crystal  space group  system  method  result  observed
orthorhombic Pb₃SSe₂(001) surface  Immm  6.4 Å film  GGA-PBEsol  surface energy per unit area 0.6 J/m²  -
cubic CaF₂(111) surface  Fm-3m  15.7 Å film  r²SCAN+D4  calculated electronic band gap 7.7 eV  bulk CaF2 (fluorite, Fm-3m): band gap 12.2 eV (low temperature)
orthorhombic ordered Ge₀.₅Si₀.₅O₂  F222  -  GGA-PBEsol  mean clamped-ion dielectric constant 3.611; mean long-wavelength refractive index 1.900  -
ZnZrO3  R3c  -  DFT-LDA  electron effective mass m* 0.50 mₑ  -
Rb2KScH6  Fm-3m  -  GGA-PBE  cell parameter a 9.184 Å; density 2.239 g/cm^3; average nearest-neighbour interatomic distance 2.309 Å; mean bond length at the Rb site for 12-fold coordination 3.261 Å  -
vacancy-ordered double perovskite Cs2SnCl6  Fm-3m  -  GGA-PBE  calculated electronic band gap 2.7 eV  optical gap 4.89 eV (powder, diffuse reflectance)
HfSSe  Cm  sheet, 1 layer  DFT-LDA  calculated Eg^dir 0.735 eV  -
trigonal TaWC  P3m1  -  GGA-PBEsol  elastic stiffness constant C13 198.1 GPa; elastic stiffness constant C33 548.6 GPa; elastic stiffness constant C44 165.4 GPa  -